Simulation summary

crystal	space group	system	experimental value	functional	remark	result
ordered GeS0.75Se1.25(100) surface	C2, monoclinic	5.1 Å thin film	-	GGA-PBE	-	mean distance to the nearest neighbour 2.323 Å; distance between the film's outermost nuclei 3.946 Å; shortest distance between two atoms 2.236 Å
Cs4FN(010) surface	C2/m, monoclinic	6.8 Å thin film	-	GGA-PBE	-	surface energy -0.1 J/m²
ordered Sb2Se0.5Te2.5	P2/m, monoclinic	isolated sheet, number of layers: 2	-	r²SCAN	-	ionization potential 4.8 eV
1T-tin diselenide	-	isolated sheet, number of layers: 4	-	PBE+D3(BJ)	-	hole mass (harmonic mean over directions) 1.112 m_e
Pb2SSe	R-3m	neutral H interstitial, under +1.5% of biaxial strain in the (0001) plane ({111} on the underlying cubic axes), 28-atom cell	undoped PbS0.5Se0.5 (alloy, Fm-3m): band gap = 0.33 eV (300 K)	r²SCAN	-	theoretical widest gap near the Fermi level 0.408 eV; theoretical gap between filled and empty levels 0.000 eV
YAlO3 (yttrium orthoaluminate)	Imma, orthorhombic	-	-	optB86b-vdW	-	theoretical band gap 4.4 eV
PtPdGe2	Pmn21	(100) surface, 9.1 Å film	-	GGA-PBE	-	work function 4.7 eV
B4CoFe3	Pmn21, orthorhombic	-	-	MACE-MPA-0 (machine-learned potential)	-	bulk modulus 257 GPa
CdPbTe2(100) surface	Pmn21, orthorhombic	4.6 Å thin film	-	DFT-LDA	-	electron affinity 4.3 eV
GeTe	Pnma	-	GeTe (distorted rock salt, R3m): band gap = 0.6 eV	DFT-LDA	-	theoretical band gap 0.6 eV
2H-silicon carbide(10-10) surface	P63mc, hexagonal	H-terminated 8.0 Å slab	-	GGA-PBE	doubtful: it includes the strain energy of another functional's geometry	surface energy relative to the bulk and H2 molecules -0.069 J/m²
ordered ZnS0.5Se0.5(11-20) surface	R3m, rhombohedral	5.8 Å thin film	-	GGA-PBEsol	-	ionization potential 5.8 eV
stannite-type copper cadmium tin selenide	-	neutral antisite Se on the Cu sublattice (SeCu), 32-atom host supercell, chemical potentials taken from the elemental phases	-	PET-OMat-S+D3(BJ) (machine-learned potential)	-	formation energy 1.2 eV
MgZnTe2	Pmc21	-	-	GGA-PBE	-	lattice constant a 4.469 Å; lattice constant b 7.791 Å; lattice constant c 7.352 Å; density 4.474 g/cm³; mean distance to the nearest neighbour 2.713 Å; shortest distance between two atoms 2.677 Å
α-cristobalite silica(001) surface	-	8.8 Å thin film	-	GGA-PBE	-	mean distance to the nearest neighbour 1.607 Å; distance between the film's outermost nuclei 8.114 Å; shortest distance between two atoms 1.533 Å
KP2S7Sb	C2, monoclinic	neutral P vacancy defect (VP), supercell size: 33 atoms	-	r2SCAN+rVV10	-	net spin moment of the cell 1 μB; largest spin moment on one atom 0.211 μB
ZrTiSi2	Pmc21	Al substituting for Si (next to 2 Si, 3 Ti and 4 Zr), 1 in 16	-	GGA-PBE	doubtful: it includes the strain energy of another functional's geometry	substitution energy 0.8 eV
Al2Mo	Cmmm, orthorhombic	-	-	SevenNet-l3i5 (machine-learned potential)	-	volume 15 Å³ per atom
NbScSi	Fmmm, orthorhombic	-	-	PET-OMAD-S (machine-learned potential)	-	shear modulus (Hill average) 78.87 GPa; Young's modulus (Hill average) 194.5 GPa; Poisson's ratio (Hill average) 0.233
FeSb	P63/mmc	(10-10) surface, 13.7 Å film	-	GGA-PBEsol	-	work function 4.6 eV
NaFeO2 (sodium ferrite)	R-3m, rhombohedral	(11-20) surface plane, 4.3 Å thin film	-	DFT-LDA	-	mean distance to the nearest neighbour 1.945 Å; distance between the film's outermost nuclei 3.444 Å; shortest distance between two atoms 1.801 Å
Co3Ir	Imm2, orthorhombic	-	-	GGA-PBE	-	density of states within about 0.4 eV of the Fermi level 1.134 states/eV per atom; spin polarisation near the Fermi level -25.56 %; largest spin moment on one atom 1.697 μB; Drude plasma energy (mean over directions) 4.928 eV; resistivity times mean free path, ρλ (mean over directions) 7.710 10⁻¹⁶ Ω m²; energy of mixing from Co and Ir in the P63/mmc structure -14.76 meV/atom
NiAs-type BiNi	P63/mmc, hexagonal	-	-	GGA-PBE	-	density of states within about 0.2 eV of the Fermi level 0.629 states/eV per atom; mean Fermi velocity 6.248 10⁵ m/s
Ba2FeMnO6	P4/mmm, tetragonal	F replacing O (FO) (next to 2 Mn), 8.33% F-doped	-	GGA-PBEsol	-	density of states within about 0.4 eV of the Fermi level 0.306 states/eV per atom; spin polarisation near the Fermi level 23.42 %; net spin moment of the cell 14.15 μB; largest spin moment on one atom 2.832 μB
hexagonal gadolinia	P-3m1, trigonal	-	Gd2O3 (Ia-3): formation enthalpy = -1819.6 kJ/mol (298.15 K)	GGA-PBE	-	formation energy -3.4 eV per atom
ordered Ga0.8Al0.2P0.2As0.8(100) surface	Imm2, orthorhombic	8.0 Å thin film	-	MACE-MPA-0 (machine-learned potential)	-	surface energy 0.6 J/m²
hexagonal titanium diboride(11-20) surface	-	7.5 Å thin film	-	DFT-LDA	doubtful: it includes the strain energy of another functional's geometry	surface energy 4.8 J/m²
ordered W0.5Mo0.5S1.5Se0.5	Cm, monoclinic	isolated sheet, number of layers: 3	-	rev-vdW-DF2	-	theoretical smallest direct gap 0.802 eV
ilmenite-type potassium metaantimonate(11-20) surface	-	5.4 Å thin film	-	GGA-PBEsol	-	mean distance to the nearest neighbour 2.058 Å; distance between the film's outermost nuclei 5.294 Å; shortest distance between two atoms 1.856 Å
ordered Ge0.5Si0.5O2(001) surface	P21, monoclinic	14.1 Å thin film	-	PBE+D3	-	ionization potential 8.0 eV
VPt3	Pm-3m	(111) surface, 4.5 Å film	-	LDA (VWN)	-	net magnetic moment 0.0 μB per atom
ordered In2Sc0.5Al0.5As2N	P3m1, trigonal	-	-	GGA-PBEsol	-	volume 22 Å³ per atom